Simulation summary

Formula  Symmetry  Functional  Volume [A^3/atom]  experimental value
BaYNiS3  No. 63  r²SCAN  22.9  -
Ca8Pd2Cu  No. 8  r²SCAN  31.4  -
Tl2CuNiCl6  No. 139  r²SCAN+U  23.3  -
Sc5Ag  Cm  r²SCAN  23.4  -
Ca2Pd3P  No. 166  r²SCAN  17.9  -
Mg2Ag2Al  No. 71  r²SCAN  19.1  -
Y2MgRh2  Immm  r²SCAN  20.8  -
NaZnAsO4 (sodium zinc arsenate)  No. 173  r²SCAN  13.6  -
Ta3Zn3N  No. 227  r²SCAN  13.8  -
KCuUTe3  Cmcm  r²SCAN+rVV10  31.5  -
Mg3RuIr2Sn3  No. 189  r²SCAN  17.8  -
TiTaRh2  No. 123  r²SCAN  15.2  -
CaTaIr  No. 129  r²SCAN  23.5  -
La4BiAs2  Cmcm  r²SCAN+rVV10  32.9  -
Cu2ZrSe2S  No. 12  r²SCAN  20.0  -
Ti3V  No. 225  r²SCAN  16.9  -
Co2Rh3Pd  No. 63  r²SCAN  13.3  -
KCa2Fe4As4F2  I4/mmm  r²SCAN  18.4  -
Cu2PtBr6  No. 148  r²SCAN+rVV10  24.7  -
Nb6W5Mn  Immm  r²SCAN  16.7  -
ordered NaIn0.75Ga0.25S2  No. 166  r²SCAN  20.4  -
Ni5SbSe2  I4/mmm  r²SCAN+rVV10  15.2  -
Cu (copper)  No. 191  r²SCAN  11.6  Cu (Fm-3m): volume = 11.79 Å³/atom (293 K, diffraction)
C7H7N3O2S  No. 2  r²SCAN+rVV10  10.2  volume = 11.12 Å³/atom (294 K, diffraction)
NaAg2Br3  No. 139  r²SCAN+rVV10  24.1  -
Ba2AlBiAs  No. 11  r²SCAN+rVV10  36.2  -
Ba2CuAlF9  No. 4  r²SCAN  14.0  -
YNi3B  Imma  r²SCAN  13.5  -
CaPt6B3  No. 8  r²SCAN  14.2  -
BaTiPdAs2  No. 119  r²SCAN  23.1  -
Sc3Os2Al  No. 123  r²SCAN  17.4  -
Tl2IrBr2F4  No. 12  r²SCAN+rVV10  20.7  -